## PbCdSe2 (No. 156)
hybrid DFT (HSE06) results
theoretical band gap: 1.41 eV

## PbHg4SeTe4 (No. 44), with the lattice vectors of CdHg4SeTe4
hybrid DFT (HSE06) results
theoretical E_g^dir: 1.282 eV

## GdBi2O4Cl (P4/mmm)
hybrid DFT (HSE06) results
V/N: 17.0 Å^3/atom
measured: volume 16.75 Å³/atom (diffraction)

## La10Ag8ZnAu (No. 139)
HISS results
average DOS within approximately ±0.4 eV of the Fermi level: 0.717 states/eV per atom

## Y3NbO7 (Cmcm)
DD-RSH-CAM+SOC results
theoretical band gap: 5.55 eV

## cinnabar CdTe, sheared by +3.6% between the [11-20] and [0001] axes
DFT (PBEsol) results
remark: doubtful
Im(ñ) at 589 nm: 0.571

## Pt2TiTeSe5 (No. 8), with the lattice vectors of Pt2PdTeSe5
MACE-MPA-0 (machine-learned potential) results
remark: doubtful: it relaxed to a cell whose proportions differ from the given one's by over 8%
G_H: 13.31 GPa
E_VRH: 36.21 GPa
ν_H: 0.361
longitudinal wave velocity of the polycrystalline aggregate: 2.824 km/s
polycrystalline transverse sound velocity: 1.319 km/s
Debye temperature from elastic constants: 155.1 K

## CrSCl (No. 156), at 6 GPa
rev-vdW-DF2 results
largest on-site spin moment: 2.870 μ_B
magnetocrystalline anisotropy per atom (positive favours an easy axis over an easy plane): 0.014 meV atom⁻¹
K_u: 0.132 MJ/m³
μ_orb of the most magnetic element: -0.015 μ_B

## ZrSiO4 (No. 65)
DFT (PBEsol) results
ΔH_f: -2.97 eV per atom
measured: ZrSiO4 (zircon, I41/amd): formation enthalpy -2034.2 kJ/mol (298 K)

## CoAu3Al4 (No. 164)
HSE12s+SOC results
theoretical band gap: 0.00 eV

## Sc5Cu4Al (P4/mmm), +1.5% uniaxial strain along [100]
DFT (r2SCAN) results
V/N: 17.5 Å^3/atom

## Co4Pd3Ni3 (No. 156), +2% [11-20] uniaxial strain
hybrid DFT (HSE06) results
total magnetic moment per atom: 1.18 μB/atom

## CuRu4Ni3 (No. 10)
DFT (PBEsol) results
remark: without LO-TO splitting
highest optical phonon frequency at Γ: 273 cm^-1

## GdLu5N6 (No. 12)
DFT (PBEsol) results
V/N: 13.3 Å^3/atom

## Ca2Ag2Bi2Se3S3 (Pm), on the lattice of Sr2Ag2Bi2Se3S3
DFT (r2SCAN) results
remark: doubtful
harmonic average of the effective mass of holes over crystal directions: 1.305 m_0

## A15 Nb3Au, (001) plane strained biaxially by -3.6%, remaining dimensions unchanged
DFT (PBEsol) results
theoretical band gap: 0.00 eV
measured: unstrained Nb3Au (Pm-3n): band gap 0 eV (a metal, no gap)